{"compound": "RbNiBO₃", "space_group": "P2₁2₁2₁", "method": "PBE+U", "max. atomic spin moment ms [μ_B]": 1.780}
{"compound": "SnMgO2", "system": "sheet", "method": "GGA-PBE", "remark": "doubtful", "electron affinity χ [eV]": 1.3}
{"compound": "GaAl₄P₃As₂", "space_group": "Imm2", "system": "+1% (001) biaxial strain", "method": "PBE0@PBE", "theoretical min. direct gap [eV]": 2.783}
{"compound": "ordered W₀.₇₅Mo₀.₂₅Se₂", "space_group": "Imm2", "system": "under biaxial strain of +1% in the (001) plane, other dimensions fixed", "method": "r2SCAN+rVV10", "remark": "doubtful", "me* [m_e]": 0.51}
{"compound": "W2GeSi3", "space_group": "Amm2", "method": "BLYP", "remark": "doubtful", "electronic density of states near the Fermi level (within about 0.2 eV) [states/eV per atom]": 0.150}
{"compound": "W", "space_group": "Im3̄m", "method": "GGA-PBE", "volume per atom [Å^3/atom]": 16, "experimental value": "volume 15.85 Å³/atom (298 K, diffraction)"}
{"compound": "MnFe₃", "space_group": "Pm3̄m", "system": "+1% (001) biaxial strain", "method": "GGA-PBEsol", "remark": "doubtful", "electronic density of states near the Fermi level (within about 0.2 eV) [states/eV per atom]": 1.602, "⟨vF⟩ [10⁵ m/s]": 2.803, "energy relative to the unstrained structure [meV atom⁻¹]": 2.306, "⟨σ∥⟩ (tension positive) [GPa]": 3.829}
{"compound": "BaPbZr2O6", "space_group": "Pm", "method": "MACE-MPA-0 (machine-learned potential)", "softest optical mode frequency at q = 0 (negative if unstable) [cm^-1]": -27.62}
{"compound": "Y₂ScAlN₄", "space_group": "R3̄m", "method": "GGA-PBE", "theoretical min. direct gap [eV]": 1.315}
{"compound": "Sn₂Ge₂SSe₃", "space_group": "Pm", "method": "DFT-LDA", "theoretical band gap [eV]": 0.4}
{"compound": "Sr2Mn2O5", "space_group": "Pbam", "method": "DFT-LDA", "remark": "not the ground state", "total magnetic moment per atom [μ_B/atom]": 0.9}
{"compound": "HfCrFe2", "space_group": "P4/mmm", "system": "-3.6% uniaxial strain along [001]", "method": "GGA-PBEsol", "cell parameter a [Å]": 2.836, "lattice parameter c [Å]": 6.231, "density [g/cm3]": 11.33, "average nearest-neighbour interatomic distance [Å]": 2.462, "shortest Hf–X distance (X in the first shell) [Å]": 2.726, "maximum distance from Hf to its first-shell neighbors [Å]": 2.836}
{"compound": "Ge₇Si₅", "space_group": "Cm", "method": "MACE-MPA-0 (machine-learned potential)", "volume per atom [Å^3/atom]": 22}
{"compound": "ordered Sc₀.₅In₀.₅N", "space_group": "P4/mmm", "system": "[001] axis strained by +3%, remaining dimensions unchanged", "method": "GGA-PBEsol", "average nearest-neighbour interatomic distance [Å]": 2.272, "shortest Sc–X distance (X in the first shell) [Å]": 2.272, "maximum distance from Sc to its first-shell neighbors [Å]": 2.369}
{"compound": "CuAlTi₂O₆", "space_group": "R3", "system": "+1.2% (0001) biaxial strain", "method": "r2SCAN meta-GGA", "remark": "doubtful", "total (electronic + ionic) dielectric constant": 28}
{"compound": "KInBr₂", "space_group": "P3̄m1", "method": "PET-OMAD-S (machine-learned potential)", "elastic stiffness constant C44 [GPa]": 10.73, "isotropic Poisson ratio (VRH)": 0.355, "polycrystalline longitudinal sound velocity [km/s]": 2.600, "polycrystalline transverse sound velocity [km/s]": 1.232, "Debye temperature from elastic constants [K]": 126.2}
{"compound": "Ni", "space_group": "Im-3m", "method": "EAM (force field)", "energy relative to fcc [meV atom⁻¹]": 48.17}
{"compound": "PtReSe₄", "space_group": "P3m1", "system": "under an applied pressure of 1.5 GPa", "method": "rev-vdW-DF2", "total magnetic moment per atom [μ_B/atom]": 0.2}
{"compound": "β-Si₃N₄", "system": "uniaxial strain ∥ [11̄00]: +3.6%", "method": "GGA-PBE", "total (electronic + ionic) dielectric constant": 8, "experimental value": "unstrained Si3N4 (β, P63/m): static permittivity 7.9 (ceramic, 298 K)"}
{"compound": "PbAl₂ZrSe₆", "space_group": "I4̄2m", "method": "LAK", "remark": "doubtful: it includes the strain energy of another functional's geometry", "formation energy from the elements [eV/atom]": -0.6}
{"compound": "ordered W₀.₅Mo₀.₅S₂", "space_group": "R3m", "method": "mBJ", "theoretical band gap [eV]": 0.9, "experimental value": "W0.5Mo0.5S2 (R3m): band gap 2.2 eV (nanostructure, 1 layer, 295 K, scanning tunnelling spectroscopy)"}
{"compound": "Pt₂Si₃", "space_group": "P6₃/mmc", "system": "-0.75% (0001) biaxial strain", "method": "MACE-MPA-0 (machine-learned potential)", "volume per atom [Å^3/atom]": 16}
{"compound": "HfFe", "space_group": "P-6m2", "method": "DFT-LDA", "total magnetic moment per atom [μ_B/atom]": 0.0}
{"compound": "TaSbSe₅", "space_group": "I4mm", "method": "GGA-PBEsol", "electronic density of states near the Fermi level (within about 0.2 eV) [states/eV per atom]": 0.428}
{"compound": "Ga3PSb2", "space_group": "P3m1", "system": "at 1.5 GPa", "method": "GGA-PBE", "volume strain εV [%]": -2.653}
{"compound": "AuIn2", "space_group": "Fm-3m", "method": "GGA-PBEsol", "electronic density of states near the Fermi level (within about 0.2 eV) [states/eV per atom]": 0.345, "⟨vF⟩ [10⁵ m/s]": 11.47}
{"compound": "MnCoPt", "space_group": "I4mm", "system": "+1% (100) biaxial strain", "method": "GGA-PBEsol", "volume per atom [Å^3/atom]": 13}
{"compound": "CuCd₄P₃", "space_group": "P6̄m2", "system": "under an applied pressure of 1 GPa", "method": "DFT-LDA", "electronic density of states near the Fermi level (within about 0.2 eV) [states/eV per atom]": 0.317}
{"compound": "K6MnCl8", "space_group": "Fm-3m", "method": "GGA-PBE", "volume per atom [Å^3/atom]": 33}
{"compound": "CuTlC2O6", "space_group": "R-3", "method": "MACE-MPA-0 (machine-learned potential)", "formation energy from the elements [eV/atom]": -1.2}
{"compound": "Pt₃Ag", "space_group": "Cmmm", "system": "uniaxial strain ∥ [001]: -0.5%", "method": "PET-OMat-S (machine-learned potential)", "volume per atom [Å^3/atom]": 16, "experimental value": "unstrained Pt3Ag (Pm-3m): volume 14.83 Å³/atom (diffraction)"}
{"compound": "HgMg₂S₂Se", "space_group": "Imm2", "method": "SevenNet-0+D3(BJ) (machine-learned potential)", "volume per atom [Å^3/atom]": 25}